Calculated properties

At the r²SCAN level, orthorhombic TaCu₂RbTe₄ (Pma2, #28) shows a net moment of 0.00 μB per atom. At the r²SCAN level, orthorhombic antiperovskite Ba₃GeO (remark: without LO-TO splitting) shows a top optical phonon of 297 cm⁻¹. According to r2SCAN+rVV10, monoclinic HgGe₃Si₄As₂ (C2, #5) has a shear modulus of 50 GPa and a Young's modulus of 123 GPa. At the Boltzmann equation in r2SCAN+U level, monoclinic Cu₄AgNa₃O₈ (C2/m, #12) (temperature: 300) shows a mean lattice thermal conductivity at 300 K by the Boltzmann equation in r2SCAN+U of 9.63 W/(m K), a lattice thermal conductivity in r2SCAN+U at 300 K in the worst direction of 2.33 W/(m K), a ratio of the lattice thermal conductivity in r2SCAN+U at 300 K in the best direction to that in the worst of 10.3, a mean width of the phonons, as a share of their frequency, in r2SCAN+U at 300 K of 2.2 % and a share of the lattice thermal conductivity that is tunnelling between modes at 300 K by the Boltzmann equation in r2SCAN+U of 5.13 %. At the strained cells' stresses (r2SCAN+rVV10) level, Cu2HgSiTe3S (Cm) shows a longitudinal modulus, as AMSET was given it of 92 GPa. Measurements on ZnCN2 (I-42d) find a volume of 13.16 Å³/atom (293 K, diffraction). According to r²SCAN, orthorhombic zinc carbodiimide (ZnCN₂) (Cmc2₁, #36) has a volume of 13.1 Å³ per atom. According to r2SCAN+U, TlCuO (I41/a) has a bulk modulus of 20 GPa. At the r²SCAN level, orthorhombic ZnK₂Te₂ (Ibam, #72) shows a net moment of 0.00 μB per atom. According to r²SCAN, a (013)-oriented orthorhombic Zr₆ON₂ surface (Pnnm, #58) has a work function of 3.40 eV. According to r²SCAN, cubic Ga₇Fe₁₆Sc₆ (Fm-3m, #225) has a largest atomic moment of 2.87 μB, a magnetisation of 1.05 T, a size of the spin polarisation at Fermi level of 27 % and a lead of parallel spins over the best other order of 19 meV per magnetic atom. According to r²SCAN, ferberite (ferrous tungstate) (P2/c, #13) has an energy above competing phases of -8 meV/atom. Experiment gives CuCrO2 (R-3m) a formation enthalpy of -670.8 kJ/mol (delafossite 3R, powder, 298 K, third-law analysis of literature emf data with measured heat capacity). According to r²SCAN, CuCrO2 (R-3m) has an energy of formation of -1.76 eV per atom. At the HSE level, cristobalite-type BPO4 (I-4) shows a net moment of 0.00 μB per atom. According to r²SCAN, triclinic BiLa₅SrS₇ (P1, #1) has a bulk modulus of 63 GPa. At the HSE level, Sn(NH3)Br2 (Cm) shows a calculated band gap of 3.26 eV. According to r²SCAN, a (10-1)-oriented monoclinic Ir₂SrO₄ surface (P2₁/m, #11) has a surface energy of 1.16 J/m². At the r²SCAN level, monoclinic Ti₃ZrN₃ (C2/m, #12) shows an energy of formation of -1.72 eV per atom. At the r2SCAN with the gap of HSE06, with independent particles level, monoclinic SnPbAg₆Ge₆Si₂P₁₂ (Cm, #8) (gap: HSE06, wavelength: 365, period: 100, width: 30, height: 120) shows a film's refractive index n at 365 nm of 4.02 and a film's extinction coefficient k at 365 nm of 2.45. According to r²SCAN, ZnMnSnN3 (C222) has a volume of 12.7 Å³ per atom. According to r2SCAN+D4, rhombohedral Y₂GeI₂ (R-3m, #166) has a volume of 33.0 Å³ per atom. At the r²SCAN level, cubic AlNiSi (F-43m, #216) shows an energy of formation of -0.53 eV per atom. At the r2SCAN+rVV10, with independent particles level, tetragonal Bi₂CdIr₂Th (P-4m2, #115) shows a film's extinction coefficient k at 248 nm of 2.56 and a film's refractive index n at 248 nm of 2.53. At the r2SCAN+rVV10 level, β-K2SO4-type rubidium zinc bromide shows a net moment of 0.00 μB per atom. According to harmonic phonons (r2SCAN, with PBEsol's Born charges), hexagonal Li₃O₂ (P6₃/mmc, #194) (element: O) has a lowest optical phonon at Γ (negative if imaginary) by r2SCAN of 65 cm⁻¹, a highest phonon at Γ without the LO shift by r2SCAN of 576 cm⁻¹, a lowest phonon among the waves that double the cell (negative if imaginary) by r2SCAN of 45 cm⁻¹, a top of the phonon spectrum by r2SCAN of 680 cm⁻¹, a mean phonon frequency by r2SCAN of 390 cm⁻¹ and a ratio of the lowest phonon gap's upper edge to its lower (1 if there is no gap) by r2SCAN of 1.